Crystal, Symmetry, System, Theory, Remark, Result, lab value
NaReO3, P21/m, -, r2SCAN, -, volume 11.0 Å3/atom, -
RbTi₂O₄, P-1, -, r2SCAN, -, shear modulus G 35 GPa; modulus of elasticity in tension 93 GPa, -
ZnBeSiO₄, R3, start: r²SCAN, GW (G₀W₀@r2SCAN), -, calculated band gap E_g 7.44 eV, -
Ba₃Ir₂O₉, R-3c, -, r2SCAN, -, bulk modulus B_0 79 GPa, -
silver tantalate, R-3, -, HSE06, -, volume 13.8 Å3/atom, AgTaO3 (R3c): volume = 12.10 Å³/atom (diffraction)
Sc₄C₃, I-43d, -, r2SCAN, -, electronic dielectric permittivity ε_el (r2SCAN meta-GGA) 16.50, -
ErPt₂Al₃, P6/mmm, (10-11) surface, r2SCAN, -, specific surface energy 1.74 J m⁻², -
Pb2Si2O7, C2, -, HSE06, -, calculated band gap E_g 2.13 eV, -
Ca₂GaSbO₆, P2₁/c, Ga-on-Sb antisite, "the study of a defect (r2SCAN+rVV10, against HSE06's band edges, with one trapped carrier's self-interaction removed)", -, "energy of formation of the defect with the Fermi energy at the gap centre, in the growth limit that favours it 1.49 eV", -
TcGaAl, P3₂12, -, r2SCAN+rVV10, -, volume 14.2 Å3/atom, -
NaLiLa₇Co₄Zn₄B₄, I4mm, -, r2SCAN+rVV10, -, E_form -0.32 eV per atom, -
PdCu₆Au₆Zn₃, P4/mmm, -, r2SCAN, with spin-orbit coupling, formation energy with respect to competing phases 41 meV per atom, -
lutetium monogermanide, Cmcm, -, r2SCAN, -, crystal density 9.81 g/cm^3; formation energy with respect to competing phases -26 meV per atom; cohesive energy 4.98 eV per atom; density of states at the Fermi energy 0.38 per eV per atom, -
Tl₂Cd₂GaTa₃O₁₄, C2/m, -, G₀W₀@r2SCAN, -, calculated E_g^QP (G₀W₀) 1.59 eV, -
Ag7Hg4AlSn3TcTe8Se8, P1, -, r2SCAN+rVV10, -, net spin moment 0.03 μ_B/atom, -
MgMnHfO₄, P4₁22, (110) surface, r2SCAN+U, -, specific surface energy 1.28 J m⁻², -
Na2Ti2O5, Ima2, (010) surface, r2SCAN, -, specific surface energy 1.05 J m⁻², -
Li8Sr, I4/mmm, (001) surface, r2SCAN, -, specific surface energy 0.39 J m⁻², -
calcium ferrite-type CaAl2O4, Pnma, -, r2SCAN, -, volume 9.4 Å3/atom, CaAl2O4 (P21/c): volume = 12.73 Å³/atom (diffraction)
CeY₃N₄, Pm-3m, -, r2SCAN, -, volume 15.1 Å3/atom, -
MoTe₂O₇, P2₁/c, -, r2SCAN+rVV10, -, crystal density 5.34 g/cm^3; formation energy with respect to competing phases 22 meV per atom; cohesive energy 4.59 eV per atom, -
MgRuB₂, Pnma, (112) surface, r2SCAN, -, specific surface energy 1.84 J m⁻², -
Co5Ni2Sn6Sb, P6/mmm, "(0001) surface, slab: large", r2SCAN, -, adsorption energy E_ads of H at the r2SCAN level -0.53 eV; adsorption energy E_ads of S at the r2SCAN level -1.01 eV; hydrogen adsorption energy minus sulfur adsorption energy with the r2SCAN meta-GGA functional 0.49 eV, -
Ni₃Mn₃(AsO₄)₄, R32, (11-23) surface, r2SCAN+U, -, specific surface energy 1.00 J m⁻², -